Compound & Space group & System & experiment & Theory & Average volume per atom [Å³ per atom] \\
\hline
GeF2 & P42/mnm & - & GeF2 (P212121): volume = 16.73 Å³/atom (diffraction) & rev-vdW-DF2 & 15.8 \\
trigonal AlB$_{3}$N$_{2}$P$_{2}$ & #156 & - & - & PBEsol & 9.9 \\
Hf2TiGeO8 & P2 & -0.75% uniaxial strain along [001] & - & PBEsol & 12.5 \\
C15 ScAl$_{2}$ & #227 & - & - & WC & 17.9 \\
L12 AuCu$_{3}$ & #221 & - & volume = 13.08 Å³/atom (diffraction) & PET-OMat-S (machine-learned potential) & 13.4 \\
monoclinic Li$_{2}$N$_{2}$S$_{3}$O$_{3}$ & #5 & [100] axis strained uniaxially by +2% & - & PET-OMat-S (machine-learned potential) & 15.1 \\
ScBN2 & P-6m2 & - & - & rVV10 & 14.7 \\
ZrO2 & Pca21 & +3% biaxial strain in the (100) plane & unstrained ZrO2 (Pca21): volume = 11.28 Å³/atom (diffraction) & PBE & 12.1 \\
tetragonal GeSi$_{7}$ & #121 & -0.5% (001) biaxial strain & - & Tersoff (force field) & 20.2 \\
trigonal InAlN$_{2}$ & #156 & [0001] axis strained uniaxially by +1% & - & MACE-MPA-0 (machine-learned potential) & 13.2 \\
trigonal Al$_{4}$S$_{2}$SeTe & P3m1, no. 156 & - & - & PBE+D3 & 24.9 \\
L12 ScAl$_{3}$ & #221 & external pressure of 4 GPa & - & PET-MAD-S 1.6 (machine-learned potential) & 16.5 \\
monoclinic Ge$_{3}$Si$_{2}$C$_{3}$ & #6 & +1.6% (100) biaxial strain & - & PBEsol & 14.0 \\
monoclinic NiAg$_{3}$In$_{8}$ & #5 & [001] axis strained uniaxially by -1% & - & PET-OMat-S (machine-learned potential) & 22.1 \\
RuCo7 & Amm2 & - & - & PBE & 11.2 \\
rhombohedral ZnSnN$_{2}$ & #160 & -2% (0001) biaxial strain & - & LDA & 12.7 \\
elpasolite Cs$_{2}$NaInCl$_{6}$ & - & - & - & PBEsol & 28.9 \\
tetragonal KNaGa$_{2}$Te$_{4}$ & #97 & [110] axis strained uniaxially by +2% & - & PBEsol & 29.7 \\
HfSiO4 & P-421m & at 2.5 GPa & HfSiO4 (I41/amd) at ambient pressure: volume = 10.73 Å³/atom (diffraction) & r2SCAN & 9.9 \\
WMo3S8 & Cm & +1% uniaxial strain along [010] & - & PET-OMAD-S+D3(BJ) (machine-learned potential) & 16.3 \\
trigonal TaWN$_{2}$ & #156 & [0001] axis strained uniaxially by -2% & - & r2SCAN & 12.5 \\
Ta3WC4 & C2/m & -1.5% biaxial strain in the (001) plane & - & PET-OMAD-S (machine-learned potential) & 10.6 \\
BaCr2Zn9 & P6/mmm & - & - & PBE & 18.1 \\
orthorhombic SbGaS$_{2}$Te & #44 & external pressure of 2 GPa & - & PBEsol & 26.6 \\
monoclinic SnGeTe$_{2}$ & #6 & - & - & PBEsol & 28.7 \\
Zr2VRu3Si3 & Amm2 & -1% biaxial strain in the (001) plane & - & PBEsol & 14.7 \\
tetragonal CuAgCl$_{2}$ & #115 & - & - & MS2 & 22.6 \\
trigonal In$_{2}$AlSbAs$_{2}$ & #156 & - & - & PET-OMAD-S (machine-learned potential) & 28.3 \\
sphalerite ZnSe & - & - & volume = 22.55 Å³/atom (diffraction) & PBEsol & 22.4 \\
Sn2SeTe & R-3m & - & - & optB88-vdW & 30.2 \\
PdAu7 & Cmmm & -3% uniaxial strain along [100] & - & EAM (force field) & 16.6 \\
fcc ScH$_{2}$ & - & - & volume = 9.12 Å³/atom (diffraction) & PBEsol & 8.8 \\